Computed values

formula	symmetry	case	theory	result	measured
Co₂P	#189	-	PBE	mass density 7.688 g/cm^3; mean distance to the closest neighbouring atom 2.206 Å; lattice parameter a 5.722 Å; lattice constant c 3.402 Å; mean bond length at the Co site for 4-fold coordination 2.302 Å	a = 5.742, c = 3.457 Å; Co2P (Pnma): density = 7.55 g/cm³ (theoretical density)
SnCa₂Ge (010) surface	#38	4.6 Å slab	PBEsol	ionisation energy 2.90 eV	-